{"compound": "CaCoF5", "space_group": "Immm", "method": "HSE06", "largest spin moment on one atom [μB]": 3.303}
{"compound": "Cs2MnF4", "space_group": "I4/mmm", "method": "WC", "largest spin moment on one atom [μB]": 4.596}
{"compound": "TiVS4", "space_group": "P-3m1", "system": "using the HfVS4 cell parameters", "method": "HISS", "largest spin moment on one atom [μB]": 1.122}
{"compound": "KBe3MnF9", "space_group": "P-6c2", "method": "PBE+U", "largest spin moment on one atom [μB]": 4.690}
{"compound": "LaFeO3", "space_group": "Imma", "method": "vdW-DF-C09", "largest spin moment on one atom [μB]": 3.612, "experimental value": "LaFeO3 (Pnma): ordered moment = 4.6 μB (for Fe)"}
{"compound": "Tl4MnSnF12", "space_group": "R-3m", "system": "pressurized to 2 GPa", "method": "PBEsol", "largest spin moment on one atom [μB]": 2.655}
{"compound": "TiMoTaO6", "space_group": "P-31c", "system": "+3% uniaxial strain parallel to [11-20]", "method": "HSE06", "largest spin moment on one atom [μB]": 2.515}
{"compound": "Cu4CoSn2S7", "space_group": "C2", "method": "optB86b-vdW", "remark": "not the ground state", "largest spin moment on one atom [μB]": 2.111}
{"compound": "ilmenite-type MnGeO3", "system": "(0001) in-plane biaxial strain of -1%", "method": "PBEsol", "largest spin moment on one atom [μB]": 4.267, "energy relative to the unstrained cell [meV/atom]": 2.401, "mean in-plane stress, positive in tension [GPa]": -3.581, "experimental value": "unstrained MnGeO3 (R-3): ordered moment = 4.6 μB (for Mn, 4.2 K, time-of-flight neutron powder diffraction)"}
{"compound": "U3O8", "space_group": "Cmmm", "system": "(010) in-plane biaxial strain of +0.75%", "method": "PBEsol+U", "largest spin moment on one atom [μB]": 0.948}
{"compound": "tetragonal perovskite KMnF3", "space_group": "I4/mcm", "system": "+3% uniaxial strain parallel to [001]", "method": "LDA", "remark": "not the ground state", "largest spin moment on one atom [μB]": 4.426, "magnetocrystalline anisotropy (positive for an easy axis) [meV/atom]": -0.007, "magnetocrystalline anisotropy per volume (positive for an easy axis) [MJ/m³]": -0.079, "orbital moment of the most magnetic element [μB]": 0.004, "energy relative to the unstrained cell [meV/atom]": 3.359, "uniaxial stress, positive in tension [GPa]": 2.774, "experimental value": "unstrained KMnF3 (Pnma): ordered moment = 4.8 μB (for Mn, 10 K, neutron powder diffraction)"}
{"compound": "EuAgTeF", "space_group": "P4/nmm", "system": "-1.5% uniaxial strain parallel to [110]", "method": "HSE06", "largest spin moment on one atom [μB]": 6.721}